DFT results

[r²SCAN] NiPd [R-3m, rhombohedral]: minimum site-exchange energy of two unlike atoms = 0.02 eV
[r²SCAN] Ni5SiS2 [I4/mmm, tetragonal] (remark: the magnetic order is undecided): total magnetic moment per atom = 0.0 Bohr magnetons per atom
[r2SCAN+rVV10] Ba7B4Se13 [C2/c, monoclinic]: total magnetic moment per atom = 0.0 Bohr magnetons per atom
[r²SCAN] BaSr3Zr4O12 [P4/mmm, tetragonal]: volume = 14 Å3/atom
[r²SCAN] Ba2BiScO6 [Fm-3m, cubic]: total magnetic moment per atom = 0.0 Bohr magnetons per atom
[HSE06] farringtonite-type cobalt orthophosphate [P21/c, monoclinic]: volume = 12 Å3/atom; vs expt.: volume = 11.17 Å³/atom (diffraction)
[PBEsol] orthorhombic tungsten semicarbide, (102) face: γ_surf = 3.0 J/m2
[r²SCAN] GdFeSi [P4/nmm, tetragonal]: crystallographic density Dx = 7.23 g/cm^3, energy above the convex hull of competing phases = 44 meV/atom, atomization energy per atom = 4.97 eV atom⁻¹, density of states at the Fermi level = 0.49 per eV per atom
[r²SCAN] LiBiGe3Te5 [Cm]: incompressibility = 27 GPa
[r²SCAN] Ca2Zn3Ga [Cm, monoclinic]: crystallographic density Dx = 4.63 g/cm^3, energy above the convex hull of competing phases = -3 meV/atom, atomization energy per atom = 2.31 eV atom⁻¹, density of states at the Fermi level = 0.38 per eV per atom
[r2SCAN+rVV10] Bi4InTe7 [P-3m1, trigonal]: modulus of elasticity in shear = 16 GPa, Young's modulus = 41 GPa
[r²SCAN] Rb2Al2Sb2O7 [P-3m1, trigonal]: incompressibility = 51 GPa
[r2SCAN+rVV10] NH4SnI3 [Pnma, orthorhombic]: total magnetic moment per atom = 0.0 Bohr magnetons per atom
[DD-r2SCANH with spin-orbit coupling] Rb3Ca2F7 [I4/mmm, tetragonal]: energy by which the lowest direct gap exceeds the band gap with the DD-r2SCANH functional = 0.05 eV
[r²SCAN] NdRh2GeSi [P4/mmm, tetragonal]: crystallographic density Dx = 8.55 g/cm^3, energy above the convex hull of competing phases = -2 meV/atom, density of states at the Fermi level = 0.45 per eV per atom
[r²SCAN] Ag4SnSe5 [I4/m, tetragonal]: ΔHf = -0.2 eV atom⁻¹
[r²SCAN] GaZr4N3 [P63/mmc, hexagonal]: ΔHf = -1.6 eV atom⁻¹
[r²SCAN] Heusler TmPd2In: incompressibility = 122 GPa
[HSE06] Zn5Te4S [I-4]: theoretical energy band gap = 2.4 eV
[DD-RSH-CAM with spin-orbit coupling] ScSbTe3 [Pnma, orthorhombic]: theoretical energy band gap = 1.0 eV
[r2SCAN+rVV10] MgHgSeS [P3m1, trigonal]: incompressibility = 55 GPa
[r²SCAN] SrPt3Al2 [P6/mmm, hexagonal], (30-31) face: work function φ = 3.9 eV
[an optimally tuned hybrid with spin-orbit coupling] Th(SeO3)(SeO4) [P21/c, monoclinic]: theoretical energy band gap = 7.1 eV
[r²SCAN] TbTa2Os2 [I4/mmm, tetragonal] (remark: 4f moments left out): total magnetic moment per atom = 0.0 Bohr magnetons per atom
[r2SCAN+rVV10] calcium selenogallate [P-3m1, trigonal]: incompressibility = 35 GPa
[r²SCAN] MnCo7 [Fm-3m], interstitial He: binding energy Eb of one inserted He atom = -4.62 eV, volume change on inserting one He atom = 8.5 Å3, net spin moment change of the simulation cell after inserting one helium atom = 0.24 μ_B
[the study of a defect (r2SCAN+rVV10, against HSE06's band edges)] GeAs2Se4 [R-3m, rhombohedral], substitutional chromium impurity at the arsenic site: defect formation energy for a midgap Fermi level, minimized over the allowed atomic chemical potentials = -0.27 eV, ΔHf of the defect at EF = E_VBM + Eg/2 on its energetically preferred site, in its most favorable growth limit = -0.27 eV
[r²SCAN] chromium(VI) oxide [Ama2, orthorhombic]: static εr = 6
[r2SCAN+D4] SiXe15N16H16O48F32 [Cm]: total magnetic moment per atom = 0.0 Bohr magnetons per atom
[r2SCAN+rVV10] CsK2Sc(PO4)2 [P-3m1, trigonal]: total magnetic moment per atom = 0.0 Bohr magnetons per atom
[r²SCAN] DyHfF7 [P21, monoclinic] (remark: 4f moments left out): total magnetic moment per atom = 0.0 Bohr magnetons per atom
[r2SCAN+U] BaY7Mo8F48 [R-3] (remark: the magnetic order is undecided): total magnetic moment per atom = 0.2 Bohr magnetons per atom